Computed values

## Nb<sub>5</sub>HfN<sub>6</sub> (space group P-6m2)
SevenNet-l3i5 (machine-learned potential) results
shear modulus (Hill average): 144.4 GPa
Young's modulus (Hill average): 373.2 GPa
elastic constant C11: 498.3 GPa
elastic constant C12: 206.8 GPa
elastic constant C13: 200.5 GPa
elastic constant C33: 482.1 GPa

## PtTiSi<sub>2</sub> (space group Pmn2<sub>1</sub>)
PBEsol results
lattice constant a: 4.022 Å
lattice constant b: 5.560 Å
lattice constant c: 5.069 Å
density: 8.765 g/cm³
mean distance to the nearest neighbour: 2.542 Å
shortest distance between two atoms: 2.522 Å

## In<sub>3</sub>P<sub>2</sub>Sb (space group P3m1), neutral P self-interstitial (P<sub>i</sub>), under +2% of biaxial strain in the (0001) plane ({111} on the underlying cubic axes), 24-atom cell, from the pure elements
r²SCAN results
remark: doubtful: it includes the strain energy of another functional's geometry
formation energy: 2.6 eV

## Tl<sub>3</sub>Th (space group Pm-3m)
SevenNet-l3i5 (machine-learned potential) results
volume: 28 Å³ per atom

## (111)-oriented Fe surface (space group Fm-3m), 5.9 Å film
PBEsol results
density of states within about 0.2 eV of the Fermi level: 1.774 states/eV per atom
spin polarisation near the Fermi level: 40.36 %
largest spin moment on one atom: 1.457 μB

## GeSi<sub>5</sub>N<sub>8</sub> (space group Pm)
PBEsol results
lattice constant a: 7.678 Å
lattice constant b: 2.939 Å
lattice constant c: 7.701 Å

## (010)-oriented Ga<sub>3</sub>P<sub>2</sub>Sb surface (space group Imm2), 6.1 Å film
PBE results
calculated band gap: 0.0 eV
measured: Ga3P2Sb (alloy, F-43m): band gap 1.7 eV (film, spectroscopic ellipsometry)

## SnIn<sub>3</sub>Au<sub>2</sub> (space group R3m), Cd-for-Sn substitution (Cd<sub>Sn</sub>), 1 in 4
PBEsol results
density of states within about 0.4 eV of the Fermi level: 0.343 states/eV per atom

## VInO<sub>4</sub> (space group Cmcm)
PBE results
lattice constant a: 5.799 Å
lattice constant b: 8.703 Å
lattice constant c: 6.747 Å
density: 4.482 g/cm³
mean distance to the nearest neighbour: 1.795 Å
mean distance from V to its 4 nearest neighbours: 1.733 Å
measured: a = 5.765, b = 8.542, c = 6.592 Å (diffraction, on the paper's own axes); VInO4 (phase not stated): density 4.61 g/cm³ (crystalline phase)

## Sb<sub>8</sub>Se<sub>5</sub>S<sub>7</sub> (space group Pm)
PET-OMAD-S+D3(BJ) (machine-learned potential) results
bulk modulus: 41 GPa

## tetragonal WO<sub>3</sub> (space group P4/nmm)
SevenNet-0 (machine-learned potential) results
shear modulus (Hill average): 92.12 GPa
Young's modulus (Hill average): 238.1 GPa
elastic constant C11: 339.2 GPa
elastic constant C12: 221.3 GPa
elastic constant C13: 104.7 GPa
elastic constant C33: 248.5 GPa

## CsYHgSe3 (space group Cmcm), (110) surface, 4.1 Å film
HSE06@PBE results
ionization energy: 5.4 eV

## W<sub>2</sub>S<sub>3</sub>Se (space group P-3m1)
HSEsol results
calculated widest gap near the Fermi level: 1.197 eV
calculated gap between filled and empty levels: 1.197 eV

## MoTaSe<sub>2</sub>S<sub>2</sub> (space group Cm), nanosheet, 2 layers
PBE+D3(BJ) results
cleavage energy: 0.6 J/m²

## ZnCd<sub>2</sub>Cl<sub>6</sub> (space group C2/m), nanosheet, 2 layers
PBEsol+D3(BJ) results
remark: doubtful
hole mass (harmonic mean over directions): 1.554 m_e

## Ga<sub>6</sub>TeSe<sub>5</sub>, nanosheet
PBEsol results
remark: doubtful
ionization energy: 5.7 eV

## MoSTe, nanosheet
r²SCAN results
lattice constant a: 3.367 Å
mean distance to the nearest neighbour: 2.526 Å
height between the outermost atoms: 3.351 Å
mean distance from S to its 3 nearest neighbours: 2.434 Å

## (010)-oriented Mn<sub>3</sub>S<sub>2</sub>Se surface (space group Immm), 9.8 Å film
LDA results
work function: 4.4 eV

## GeSi7C8 (space group R3m), N substituting for C (site 2 of 8), 4.17% N
r²SCAN results
remark: doubtful
net spin moment of the cell: 0.363 μB
largest spin moment on one atom: 0.020 μB

## Ga<sub>2</sub>InScO<sub>6</sub> (space group R3), neutral Sc vacancy (V<sub>Sc</sub>), 40-atom cell, from the pure elements
PBEsol results
formation energy: 13.1 eV

## In<sub>2</sub>SeS (space group Cm), nanosheet, 1 layer
PBE+D3(BJ) results
ionization energy: 6.2 eV

## Pd<sub>3</sub>Ca<sub>2</sub>Ge (space group R-3m), neutral Ca vacancy (V<sub>Ca</sub>), 24-atom cell
PBEsol results
density of states within about 0.4 eV of the Fermi level: 0.340 states/eV per atom

## (100)-oriented Mg<sub>3</sub>H<sub>2</sub>Cl<sub>4</sub> surface (space group I4/mmm), 10.9 Å film
PBEsol results
surface energy: 0.2 J/m²

## (100)-oriented ZnMg<sub>5</sub>O<sub>6</sub> surface (space group C2/m), 12.7 Å film
PBEsol results
surface energy: 1.0 J/m²

## Fe<sub>2</sub>Ru (space group Fmmm)
PET-OMat-S (machine-learned potential) results
volume: 13 Å³ per atom

## Ni
PBEsol results
remark: doubtful
Drude plasma energy (mean over directions): 7.203 eV
measured: plasma energy 4.88 eV (Drude fit by eye to infrared optical constants)

## (11-20)-oriented NiFe surface (space group P-6m2), 5.0 Å film
PBE results
magnetic moment: 1.8 μB per atom

## (11-20)-oriented Ga<sub>2</sub>SbBi surface (space group R3m), 9.0 Å film
PBE results
surface energy: 0.4 J/m²

## (110)-oriented Cu<sub>3</sub>Pt surface (space group Pmmm), 6.5 Å film
PBE results
surface energy: 1.4 J/m²

## Pd3Zn (space group P63/mmc), (0001) surface, 6.8 Å film
PET-MAD-S 1.6 (machine-learned potential) results
surface energy: 1.4 J/m²

## (110)-oriented Fe<sub>3</sub>Si surface (space group Fm-3m), 5.9 Å film
PBEsol results
surface energy: 2.6 J/m²

## NiPdGeSi (space group Pmn2<sub>1</sub>)
PBE results
lattice constant a: 3.428 Å
lattice constant b: 5.597 Å
lattice constant c: 6.031 Å
density: 7.630 g/cm³
mean distance to the nearest neighbour: 2.392 Å
shortest distance between two atoms: 2.350 Å